First-principles data

Crystal, Symmetry, System, expt., Functional, Remark, Result
C11b MoGe2, -, -, "MoGe2 (phase not stated): band gap 0 eV (metallic, no gap)", MS-B86bl, -, calculated band gap Eg 0.0 eV
SrMgLa2, Fm-3m, -, -, MACE-MPA-0 (machine-learned potential), -, lowest zone-center optical phonon frequency (negative if imaginary) 77.45 cm⁻¹
cubic Ta-Rh-Ni compound TaRhNi4, "F-43m, cubic", -, -, LDA, doubtful: it includes the strain energy of another functional's geometry, E_form -0.3 eV per atom
cubic hafnium niobium oxide HfNb2O7, "Pa-3, cubic", pressurized to 4 GPa, -, r2SCAN, -, static dielectric constant ε0 11
hexagonal Al, "P6/mmm, hexagonal", -, -, HSE06, without LO-TO splitting, highest-frequency Γ mode without LO–TO splitting 321 cm⁻¹
NbMo2CrO6, R3, -, -, PBEsol, doubtful, K0 229 GPa
Hf3Ru2Cu, P4/mmm, -, -, PBEsol, doubtful, room-temperature resistivity 24 μΩ·cm
orthorhombic Ba4SSe3, "Cmmm, orthorhombic", "(100) biaxial strain, ε = -2.4%", -, r2SCAN, -, calculated lowest direct bandgap 2.300 eV
orthorhombic rubidium indium phosphide Rb3InP2, "Ibam, orthorhombic", fixed K3InP2 cell, -, r2SCAN, -, mean NN distance 2.964 Å; mean first-shell distance ⟨R⟩ for the Rb site 3.526 Å
monoclinic Ga4SiO8, "C2/m, monoclinic", "+4.5% (001) biaxial strain, out-of-plane dimension fixed", -, r2SCAN+D4, -, calculated lowest direct bandgap 2.590 eV
tetragonal Zr-Ru-Zn compound Zr3RuZn2, "P4/mmm, tetragonal", -, -, HSE06, -, E_form -0.5 eV per atom
YMg2SbO6, R3, -, -, r2SCAN+D3(BJ), without LO-TO splitting, highest-frequency Γ mode without LO–TO splitting 705 cm⁻¹
cubic yttrium hafnium oxide Y3HfO, "Pm-3m, cubic", -, -, SevenNet-l3i5 (machine-learned potential), without LO-TO splitting, highest-frequency Γ mode without LO–TO splitting 261 cm⁻¹
Al5Ge3, P1, -, -, MACE-MPA-0 (machine-learned potential), -, lowest zone-center optical phonon frequency (negative if imaginary) 54.28 cm⁻¹
tetragonal Ti-Pt-Pd-Zn compound TiPtPdZn, "I-4m2, tetragonal", fixed ScPtPdZn cell, -, HISS, -, mean density of states in a window of roughly ±0.2 eV centred on EF 0.172 states/eV per atom; mean magnitude of the group velocity on the Fermi surface 3.108 10⁵ m/s
monoclinic Sn2HfGeN4, "Cm, monoclinic", -, -, r2SCAN, without LO-TO splitting, highest-frequency Γ mode without LO–TO splitting 785 cm⁻¹
trigonal AlB2P3, "P3m1, trigonal", pressurized to 12 GPa, -, PBE0-1/3, -, average volume per atom 13 Å^3/atom
tetragonal calcium lead tin telluride CaPb2SnTe4, "P4/mmm, tetragonal", "(001) biaxial strain, ε = +1.2%", -, r2SCAN, without LO-TO splitting, highest-frequency Γ mode without LO–TO splitting 150 cm⁻¹
NaAuS, Cmcm, -, -, PBEsol, -, average volume per atom 23 Å^3/atom
CsKPdGe2, P-6m2, +2% biaxial strain in the (10-10) plane, -, SCAN, -, calculated band gap Eg 0.5 eV
monoclinic calcium molybdenum oxide CaMo2O5, "P2_1/m, monoclinic", "(100) biaxial strain, ε = -1.5%", -, PET-MAD-S 1.6 (machine-learned potential), without LO-TO splitting, highest-frequency Γ mode without LO–TO splitting 810 cm⁻¹
ceria (CeO2), "Fm-3m, cubic", "(110) biaxial strain, ε = -1.5%", "unstrained CeO2 (Fm-3m): volume 13.18 Å³/atom (298 K, diffraction)", PBEsol, -, average volume per atom 13 Å^3/atom
monoclinic GeSi3C3Sn, "Pm, monoclinic", -, -, PBEsol, -, average volume per atom 14 Å^3/atom
tetragonal Nb-Zn-Mg compound NbZn2Mg, "P4/mmm, tetragonal", -, -, r2SCAN, -, average volume per atom 16 Å^3/atom